{"compound": "BeSnAsP", "space_group": "I2₁2₁2₁", "system": "at T = 300 K", "method": "r²SCAN", "frequency below which heat is carried (50%) [cm-1]": 51, "frequency below which heat is carried (90%) [cm-1]": 89}
{"compound": "Ba3TaAs3O", "space_group": "Pnma", "system": "at 600 K", "method": "r²SCAN+rVV10", "frequency below which heat is carried in 100 nm grains (50%) [cm-1]": 38, "frequency below which heat is carried in 100 nm grains (90%) [cm-1]": 80}
{"compound": "cubic strontium zirconate", "system": "p-type transport", "method": "HSE06 + SOC", "Seebeck coefficient at 900 K (doping 1e+18 per cm³) [μV/K]": 845, "Seebeck coefficient at 900 K (doping 1e+19 per cm³) [μV/K]": 647, "Seebeck coefficient at 900 K (doping 1e+20 per cm³) [μV/K]": 449, "Seebeck coefficient at 900 K (doping 1e+21 per cm³) [μV/K]": 252}
{"compound": "nickel phosphorus triselenide", "space_group": "C2/m", "system": "at T = 300 K", "method": "r²SCAN+rVV10", "median speed (heat carriers along the worst direction) [km/s]": 1.5, "median lifetime (heat carriers along the worst direction) [ps]": 57}
{"compound": "Ba2MgSb2", "space_group": "Cmc21", "method": "r²SCAN+rVV10 and r²SCAN", "strongest Raman line [cm-1]": 65, "strongest Raman line percent of area": 18, "strongest Raman line efficiency [×10⁻⁹ per cm per sr]": 900, "total Raman efficiency [×10⁻⁹ per cm per sr]": 5000, "mean electronic permittivity": 8.66}
{"compound": "B4C", "space_group": "Cm", "system": "at 600 K", "method": "r²SCAN", "lattice thermal conductivity [W/(m K)]": 53, "isotopically pure lattice thermal conductivity [W/(m K)]": 57, "lattice thermal conductivity in 100 nm grains [W/(m K)]": 27, "lattice thermal diffusivity [mm²/s]": 12, "isochoric heat capacity [MJ/(m³ K)]": 4.37, "heat capacity weighted anharmonic linewidth percent of frequency": 0.55}
{"compound": "Chevrel-phase Mo₃S₄", "method": "r²SCAN", "computed band gap [eV]": 0.00, "experiment": "band gap = 0 eV (Mo6PbS8 type, a metal, no gap)"}
{"compound": "arsenic", "space_group": "Cmce", "method": "r²SCAN+rVV10", "remark": "without LO-TO splitting", "highest zone-center phonon [cm⁻¹]": 269, "experiment": "highest zone-centre phonon = 258 cm⁻¹ (orthorhombic, black phosphorus type, Raman spectroscopy)"}